| crystal | space group | system | experimental value | method | result |
|---|---|---|---|---|---|
| orthorhombic Au$_{2}$Y$_{3}$Si$_{3}$ | Cmcm, No. 63 | - | - | r2SCAN meta-GGA | states at the Fermi level 0.38 per eV per atom |
| monoclinic NpLi$_{5}$Se$_{5}$ | C2/m, No. 12 | - | - | r2SCAN meta-GGA | electron density of states mass 3.5 m_e; effective density of conduction states at 300 K 1.6e+20 per cm³; distance to the next conduction band of its spin 0.11 eV; hole mass 4.7 m_e; hole density of states mass 4.4 m_e; effective density of valence states at 300 K 2.3e+20 per cm³ |
| Ca2PdP3 | Fmmm | - | - | r2SCAN meta-GGA | plasma frequency 3.39 eV; rms Fermi velocity 4.97 ×10⁵ m/s; resistivity times mean free path 24.6 ×10⁻¹⁶ Ω m²; lowest plasma frequency 1.70 eV; highest plasma frequency 5.31 eV; resistivity times mean free path along best axis 10.9 ×10⁻¹⁶ Ω m² |
| monoclinic Ta$_{2}$Ba$_{3}$S$_{8}$ | P2/m, No. 10 | - | - | r2SCAN+rVV10 shifted to the HSE06 gap | computed onset above band gap 0.35 eV; onset of direct absorption at 10 per μm 2.27 eV; direct absorption at 589 nm 5.5 per μm; efficiency of an ideal solar cell 0.5 μm thick by direct absorption 21.9 % |
| Mg2Co5GeB2 | P4/mbm | - | - | r2SCAN meta-GGA | mean Bader charge (Mg) 1.62 e; mean Bader charge (Co) -0.40 e; mean Bader charge (Ge) -0.17 e; mean Bader charge (B) -0.53 e |
| CuZnAuO4 | Imma | - | - | r2SCAN meta-GGA | energy of formation -0.67 eV per atom |
| monoclinic Ir$_{2}$Gd$_{5}$ | C2/c, No. 15 | 193Ir Mössbauer spectroscopy | - | r2SCAN meta-GGA | isomer shift against Ir metal (Ir) 2.80 mm/s |
| TaNiRuRh | Pmmm | - | - | r2SCAN meta-GGA | field gradient Vzz (Rh) 4.68 ×10²¹ V/m²; field gradient's asymmetry (Rh) 0.37 |
| tetragonal Ag$_{4}$Mg$_{3}$Y | P4/mmm, No. 123 | - | - | r2SCAN meta-GGA | colour CIELAB (L*) 88; colour CIELAB (a*) -1; colour CIELAB (b*) 7; colour CIELAB (C*) 7 |
| tetragonal Cu$_{3}$AgO$_{4}$ | P4$_{2}$/m, No. 84 | - | - | r2SCAN meta-GGA | bulk over shear modulus 7.01; longitudinal sound speed 4.97 km/s; transverse sound speed 1.72 km/s; mean sound speed 1.96 km/s; Debye temperature 260 K; minimum lattice thermal conductivity 0.93 W/(m K) |
| orthorhombic Na$_{2}$CoH$_{2}$P$_{2}$O$_{6}$ | P2$_{1}$2$_{1}$2$_{1}$, No. 19 | - | Na2CoH2P2O6 (Pnma): volume = 11.44 Å³/atom (diffraction) | r2SCAN+U | volume 11.4 Å³ per atom |
| orthorhombic Zr$_{2}$MgN$_{3}$ | Pnma, No. 62 | - | - | r2SCAN meta-GGA | permittivity at 633 nm (ε1) -0.74; permittivity at 633 nm (ε2) 2.1 |
| monoclinic NiLa$_{3}$C$_{4}$ | C2/m, No. 12 | - | - | r2SCAN meta-GGA | elastic constant (C11) 223 GPa; elastic constant (C12) 48.6 GPa; elastic constant (C13) 69.0 GPa; elastic constant (C22) 141 GPa; elastic constant (C23) 65.0 GPa; elastic constant (C33) 114 GPa |
| C8H18Cu3N12O6S2 | P-1 | - | - | r2SCAN+rVV10 | elastic constant (C45) 1.6 GPa; elastic constant (C46) 2.1 GPa; elastic constant (C56) 1.2 GPa |
| monoclinic BaRbPSe$_{4}$ | P2$_{1}$/m, No. 11 | - | - | r2SCAN+rVV10 | electron density of states mass 0.89 m_e; effective density of conduction states at 300 K 2.1e+19 per cm³; distance to the next conduction band 0.45 eV; hole mass 0.90 m_e; hole density of states mass 2.0 m_e; effective density of valence states at 300 K 7e+19 per cm³ |
| Fe2TiCl8 | C2/m | - | - | r2SCAN+U+rVV10 shifted to the HSE06 gap | refractive index at long wavelengths 2.05; electronic permittivity 4.22; birefringence at long wavelengths 0.235; birefringence at 589 nm 1.924; onset of direct absorption at 1 per μm 1.79 eV; computed onset above band gap 0.06 eV |
| trigonal PuRhPbO$_{6}$ | P-31c, No. 163 | - | - | r2SCAN shifted to the HSE06 gap | refractive index at long wavelengths 2.87; electronic permittivity 8.24; refractive index at 589 nm 3.11; birefringence at long wavelengths 0.388; birefringence at 589 nm 0.341; onset of direct absorption at 1 per μm 1.70 eV |
| CrTeSe4 | C2/m | - | - | r2SCAN+rVV10 | states at the Fermi level per eV per atom of its element (Cr 3d) 0.18; states at the Fermi level per eV per atom of its element (Te 5s) 0.062; states at the Fermi level per eV per atom of its element (Te 5p) 0.017; states at the Fermi level per eV per atom of its element (Se 4p) 0.15 |
| hexagonal Ru$_{3}$Ta | P-6m2, No. 187 | - | - | r2SCAN meta-GGA | interband ε2 (0.5 eV) 78; interband ε2 (0.75 eV) 80; interband ε2 (1 eV) 54; interband ε2 (1.25 eV) 52; interband ε2 (1.5 eV) 65; interband ε2 (2 eV) 51 |
| Ba3Ge4P6 | P21/m | - | - | r2SCAN+rVV10 | shear modulus 31.0 GPa; Young's modulus 77.7 GPa; Poisson ratio 0.25; density 4.51 g/cm³; hydrostatic bulk modulus 50.8 GPa; universal anisotropy index 0.62 |
| triclinic C$_{14}$H$_{19}$NO$_{5}$ | P1, No. 1 | - | - | r2SCAN+rVV10 | elastic constant (C44) 6.0 GPa; elastic constant (C55) 9.1 GPa; elastic constant (C66) 5.8 GPa; elastic constant (C14) 1.5 GPa; elastic constant (C15) -3.1 GPa; elastic constant (C16) -1.4 GPa |
| K3LuP2O8 | #147 | - | - | r2SCAN meta-GGA | electron mass (in the ab plane) 0.49 m_e; electron mass (along c) 0.51 m_e |
| orthorhombic WBiY$_{2}$O$_{8}$ | Cmmm, No. 65 | - | - | r2SCAN meta-GGA | electrons per atom (filled shells, Y 4d) 1.1; band centre from the Fermi level (filled shells, Y 4d) -3.39 eV; electrons per atom (filled shells, Bi 6s) 1.5; band centre from the Fermi level (filled shells, Bi 6s) -8.78 eV; electrons per atom (filled shells, Bi 6p) 1.1; band centre from the Fermi level (filled shells, Bi 6p) -4.60 eV |
| tetragonal Ga$_{2}$Mg$_{6}$La | P4/mmm, No. 123 | - | - | r2SCAN meta-GGA | shear modulus 34.5 GPa; Young's modulus 83.8 GPa; Poisson ratio 0.22; density 3.44 g/cm³; hydrostatic bulk modulus 48.9 GPa; universal anisotropy index 0.44 |